Calculated properties

- Ti₂MoRu (space group P4/mmm): HSE03+SOC computed energy gap 0.00 eV
- Sr₆Mg₃Zn₂Cu (space group Cmmm): DFT-PBEsol computed energy gap 0.00 eV
- MgZn3O4 (space group P-4m2): TASK computed energy gap 2.64 eV [experiment: Mg0.25Zn0.75O (alloy, wurtzite, P63mc): band gap 3.8 eV (film, 300 K, optical absorption)]
- MgHg₂Se₃ (space group P6₃mc), with the lattice vectors of MgCd₂Se₃: DFT-HSE06 computed energy gap 0.71 eV
- EuLaZn3In (space group P3m1): HSE03 computed energy gap 0.00 eV
- RbNaMgO2 (space group C2/c), -1.5% biaxial strain in the (001) plane: B3LYP computed energy gap 4.61 eV
- Hg₂Zn₃SSe₄ (space group R3m), +3.6% (11-20) biaxial strain, out-of-plane dimension fixed: SCAN+rVV10 computed energy gap 0.00 eV
- 2H-YCuO₂, biaxially strained by +0.5% in the (0001) plane: DFT-HSE06 computed energy gap 3.93 eV [experiment: unstrained YCuO2 (phase not stated): optical gap 3.5 eV]
- Mg₂SeTe (space group I-42d): DFT-HSE06 computed energy gap 3.22 eV
- Sr₄SbTe₂Cl (space group I4/mmm), biaxially strained by -2.4% in the (100) plane: r²SCAN50 computed energy gap 3.57 eV
- MgSc2Se2Te2 (space group P1): DD-RSH-CAM computed energy gap 2.98 eV
- NiLi₃ (space group P4/mmm): DFT-r2SCAN computed energy gap 0.00 eV
- Cu4Sn2Se3STe2 (space group P1): optPBE-vdW computed energy gap 0.00 eV
- Ba₂LaAgF₈ (space group I4/mmm): DFT-HSE06 computed energy gap 5.55 eV
- AlB₄As₅ (space group R3m): DFT-r2SCAN computed energy gap 0.23 eV
- Mo₂TiC₃ (space group I4/mmm): vdW-DF2 computed energy gap 0.00 eV
- W₃MoSe₂Te₆ (space group P3m1), uniaxial ε_[1-100] = +2.4%, ε⊥ = 0: r²SCAN+rVV10 computed energy gap 0.25 eV
- Nb₃Au (space group Pm-3n), biaxially strained by +1.5% in the (111) plane: OFR2 computed energy gap 0.00 eV [experiment: unstrained Nb3Au (Pm-3n): band gap 0 eV (a metal, no gap)]
- ZnGa₃ (space group I4/mmm): HSE12 computed energy gap 0.00 eV
- Sr₂HfSnO₆ (space group C2/m): DFT-HSE06 computed energy gap 5.89 eV
- Cs2Te5 (space group C2/m): DD-RSH-CAM computed energy gap 1.19 eV
- InGa₅P₆ (space group P3m1): r²SCAN+SOC computed energy gap 1.24 eV
- H5NCl2 (space group Imm2), at 4 GPa: mTASK computed energy gap 8.59 eV
- cubic perovskite CsCdCl₃: GW (G0W0@HSE06) computed energy gap 4.28 eV [experiment: CsCdCl3 (P63/mmc): optical gap 4.75 eV (optical absorption)]